Computed values

DFT-PBE predicts that Sr4In2PN (space group Amm2) has a lattice constant a of 5.559 Å, a lattice constant b of 3.933 Å, a unit cell dimension c of 22.35 Å, a crystal density of 4.249 g/cm3, a mean nearest-neighbor separation of 2.856 Å and a smallest first-neighbour distance of phosphorus of 2.895 Å. DFT-PBE gives hexagonal In2GaAlO6 (indium gallium aluminum oxide) (space group P-6m2, No. 187) a lattice constant a of 3.329 Å, a unit cell dimension c of 12.12 Å, a crystal density of 6.028 g/cm3, a mean nearest-neighbor separation of 1.985 Å, a smallest first-neighbour distance of aluminum of 1.888 Å and a longest Al bond length in the first coordination shell of 1.922 Å. DFT-PBEsol gives monoclinic AlScTa2O8 (aluminum scandium tantalum oxide) (space group P2, No. 3) (uniaxial strain ∥ [001]: +2%) a lattice constant a of 4.614 Å, a lattice constant b of 5.571 Å, a unit cell dimension c of 5.098 Å, a crystal density of 7.119 g/cm3, a mean nearest-neighbor separation of 1.936 Å and a smallest first-neighbour distance of scandium of 2.046 Å. DFT-PBEsol predicts that monoclinic ScInN2 (scandium indium nitride) (space group C2/m, No. 12) ((001) biaxial strain, ε = -0.5%) has a lattice constant a of 10.65 Å, a lattice constant b of 3.220 Å, a unit cell dimension c of 5.592 Å, a crystal density of 6.586 g/cm3, a mean nearest-neighbor separation of 2.249 Å and a smallest first-neighbour distance of scandium of 2.219 Å. DFT-PBE gives orthorhombic intermetallic Fe2Co2PtNi3 (space group Pmm2, No. 25) a lattice constant a of 3.630 Å, a lattice constant b of 3.632 Å, a unit cell dimension c of 7.181 Å, a crystal density of 10.54 g/cm3, a mean nearest-neighbor separation of 2.513 Å and a smallest first-neighbour distance of platinum of 2.568 Å. DFT-PBEsol gives grattarolaite (Fe3PO7) (space group R3m) (remark: not the ground state) a lattice constant a of 8.045 Å, a unit cell dimension c of 6.920 Å, a crystal density of 3.988 g/cm3, a mean nearest-neighbor separation of 1.740 Å, a smallest first-neighbour distance of phosphorus of 1.535 Å and a longest P bond length in the first coordination shell of 1.574 Å. Experimentally, Fe3PO7 (R3m) has a = 8.006, c = 6.863 Å (diffraction) and a density of 4.06 g/cm³ (single crystal, 298 K, X-ray diffraction). DFT-PBE gives γ-Si3N4 (space group Fd-3m) a lattice constant a of 7.790 Å, a crystal density of 3.942 g/cm3 and a mean nearest-neighbor separation of 1.817 Å. Measurements on it find a = 7.8 Å (γ, powder, X-ray diffraction) and a density of 3.93 g/cm³ (cubic spinel, approximate, high-pressure phase metastable at ambient pressure). DFT-PBEsol predicts that trigonal GaAlAsSb (space group P3m1, No. 156) ((0001) biaxial strain, ε = +1%) has a lattice constant a of 4.202 Å, a unit cell dimension c of 6.835 Å, a crystal density of 4.662 g/cm3, a mean nearest-neighbor separation of 2.526 Å, a smallest first-neighbour distance of aluminum of 2.531 Å and a longest Al bond length in the first coordination shell of 2.672 Å.